Simulation summary

SOGGA predicts that FeAs2O in Pmc21 (-1.2% uniaxial strain along [100]) has a maximum site-projected spin moment of 3.089 μB.

PBEsol+U predicts that manganese(II) hexafluorotitanate in Fm-3m, #225 (uniaxial ε_[111] = +2%, ε⊥ = 0) has a maximum site-projected spin moment of 4.275 μB, a strain energy per atom of 1.673 meV/atom and a longitudinal stress in uniaxial tension (+) or compression (−) of 1.779 GPa.

HSE gives Mn4CdSe4Te in Cm, #8 (lattice fixed to that of CdZn4Se4Te) a maximum site-projected spin moment of 4.492 μB.

vdW-DF-cx predicts that WTi6O12 in R-3, #148 has a maximum site-projected spin moment of 1.460 μB.

r²SCAN gives Ti3WAu2 in P4/mmm (remark: doubtful) a maximum site-projected spin moment of 1.047 μB.

SCAN predicts that MnTaRb2F6 in Fm-3m, #225 has a maximum site-projected spin moment of 4.514 μB.

HSE predicts that MnCd3O4 in Pmmm has a maximum site-projected spin moment of 4.487 μB.

r²SCAN predicts that uranium nitride bromide in P4/nmm, #129 has a maximum site-projected spin moment of 1.621 μB.

r²SCAN predicts that CdFeBa2 in R3m, #160 has a maximum site-projected spin moment of 3.238 μB.

Experimentally, unstrained NiMoO4 (C2/m) has an ordered moment of 1.45 μB (for Ni, 1.5 K, neutron powder diffraction). HSE12s gives wolframite-type nickel molybdate (biaxial ε∥ = +2%, (010) plane) (remark: not the ground state) a maximum site-projected spin moment of 1.811 μB, a strain energy per atom of 7.591 meV/atom and a mean biaxial stress (tension positive) of 5.666 GPa.

HSE predicts that RbCrSe2 in R3m has a maximum site-projected spin moment of 3.224 μB.

HSE gives SnNi4SiO8 in F-43m, #216 (under an applied pressure of 2 GPa) a maximum site-projected spin moment of 1.731 μB.

When MnGeO3 (R-3) is measured, the ordered moment is 4.6 μB (for Mn, 4.2 K, time-of-flight neutron powder diffraction). r²SCAN predicts that manganese metagermanate ilmenite has a maximum site-projected spin moment of 4.294 μB.

MVS gives Mn2Fr2BrCl5 in Amm2, #38 (+1.6% uniaxial strain parallel to [100]) (remark: not the ground state) a maximum site-projected spin moment of 4.547 μB.

rMS-RPBEl predicts that CuSiSO2 in Pmc2_1, #26 (under an applied pressure of 2 GPa) (remark: doubtful: the k-mesh, or the interpolation on it, may be too coarse) has a maximum site-projected spin moment of 0.260 μB.

WC gives MnZn3Te4 in P-42m a maximum site-projected spin moment of 4.095 μB.